Simulation summary

formula  space group  system  method  remark  result  lab value
Li₄Sc₃Zr₇Ir₈Cu₃Sn₆Sb₄(2 0 -1)  Pm  -  r²SCAN  may be polar  surface energy 1.73 J/m²  -
Sc₆Co₈Ni₈Si₇  Fm-3m  -  r²SCAN  the magnetic order is undecided  net moment 0.02 μB per atom  -
Er₄WN₄(1 1 2)  P4/nmm  -  r²SCAN  -  work function 2.72 eV  -
Pt₃Te  I4/mmm  -  r²SCAN+D4  -  energy of formation -0.11 eV per atom  -
Mg₅Zn₁₄AlO(OH)₂₀F₁₉  P1  -  r²SCAN  -  energy of formation -2.04 eV per atom  -
KGeTaO₅  Pna2₁  -  r²SCAN  -  density 5.00 g/cm³; energy above competing phases -7 meV/atom; cohesive energy 5.88 eV/atom  -
Lu₄Hf₆Ga₂N₅(2 0 3)  C2/m  -  PBEsol  -  work function 3.48 eV  -
CeTe₂I₂(1 1 -2)  C2/m  -  r²SCAN+rVV10  -  surface energy 0.20 J/m²  -
HfTiPb2  I4/mmm  -  r²SCAN  the magnetic order is undecided  net moment 0.06 μB per atom  -
Zn₂Mn₆Sb₁₆O₃₃  P1  neutral V_O, μ_O at the O-rich limit  r²SCAN+U  -  defect formation energy 0.51 eV  -
Ta₃MoS₈  Pm  -  r²SCAN+rVV10  -  density 6.37 g/cm³; energy above competing phases 44 meV/atom; cohesive energy 5.75 eV/atom; states at Fermi level 0.19 per eV per atom  -
La₃Al₂N₃  I4/mmm  -  r²SCAN  -  surface energy of the lowest termination of the easiest face 0.63 J/m²; work function of the lowest termination of the easiest face 2.08 eV  -
Sc4TeSe4  I4/m  -  r²SCAN  -  shear modulus 44 GPa; Young's modulus 108 GPa  -
potassium calcium niobate  P2₁  -  r²SCAN  -  volume 13.8 Å³ per atom  KCa2Nb3O10 (P21/m): volume 13.85 Å³/atom (diffraction)
Ti₃VReCoO  I4₁md  -  r²SCAN  -  calculated band gap 0.00 eV  -
YSc₂SbO₇  Cmcm  Cl_O  r²SCAN, against HSE06's band edges  -  defect's donor level, below the conduction-band bottom 1.64 eV; defect's acceptor level, above the valence-band top 3.70 eV; defect's deepest level, from the nearer band edge 1.64 eV  -